Compound & Symmetry & Method & Remark & Result & expt. \\
\hline
InSiAs & Imm2 & r2SCAN+rVV10 & - & computed least direct gap slope with log volume -6.24 eV; hydrostatic bulk modulus 68.5 GPa & - \\
C$_{4}$H$_{5}$N$_{2}$SCl & Cmcm & r2SCAN+rVV10 & - & computed least direct gap slope with log volume 2.15 eV; hydrostatic bulk modulus 13.7 GPa & - \\
C$_{3}$H$_{4}$ON$_{2}$S & P-1 & r2SCAN+rVV10 & - & computed least direct gap slope with log volume 2.21 eV; hydrostatic bulk modulus 12.3 GPa & - \\
germanium dioxide & I4/m & DFT-r2SCAN & - & computed least direct gap slope with log volume -8.54 eV; hydrostatic bulk modulus 142 GPa & GeO2 (P42/mnm): bulk modulus = 247 GPa (powder, diamond-anvil X-ray diffraction) \\
DyTaO4 & P2/c & DFT-r2SCAN & 4f levels left out & computed least direct gap slope with log volume -1.61 eV; hydrostatic bulk modulus 160 GPa & - \\
Ba$_{6}$Mn$_{5}$O$_{16}$ & Cmce & r2SCAN+U & - & computed least direct gap slope with log volume -0.54 eV; log moment slope with log volume 0.33; hydrostatic bulk modulus 99.4 GPa & - \\
PdSeO4 & C2/c & DFT-r2SCAN & - & computed least direct gap slope with log volume -0.75 eV; hydrostatic bulk modulus 13.6 GPa & - \\
LaBS$_{3}$ & Pna2$_{1}$ & DFT-r2SCAN & - & computed least direct gap slope with log volume 0.46 eV; hydrostatic bulk modulus 54.1 GPa & - \\
TlTbS$_{2}$ & R-3m & r2SCAN+rVV10 & 4f levels left out & computed least direct gap slope with log volume 4.79 eV; hydrostatic bulk modulus 52.7 GPa & - \\
indium monosulfide & Immm & r2SCAN+rVV10 & - & computed least direct gap slope with log volume -3.21 eV; hydrostatic bulk modulus 41.0 GPa & - \\
Ag$_{4}$Bi$_{2}$O$_{5}$ & Pnna & DFT-r2SCAN & - & computed least direct gap slope with log volume -0.15 eV; hydrostatic bulk modulus 39.3 GPa & - \\
KBi$_{3}$O$_{4}$Br$_{2}$ & Amm2 & DFT-r2SCAN & - & computed least direct gap slope with log volume -1.21 eV; hydrostatic bulk modulus 38.3 GPa & - \\
YAuSnS$_{3}$ & Cmcm & DFT-r2SCAN & - & computed least direct gap slope with log volume 3.80 eV; hydrostatic bulk modulus 44.7 GPa & - \\
BaMg3GeN4 & Cm & DFT-r2SCAN & - & computed least direct gap slope with log volume -4.52 eV; hydrostatic bulk modulus 113 GPa & - \\
La$_{2}$FeGeO$_{6}$ & P-1 & r2SCAN+U & - & computed least direct gap slope with log volume 4.04 eV; log moment slope with log volume 0.01; hydrostatic bulk modulus 163 GPa & - \\
CaSb$_{2}$O$_{4}$ & C2/m & r2SCAN+rVV10 & - & computed least direct gap slope with log volume 1.56 eV; hydrostatic bulk modulus 28.1 GPa & - \\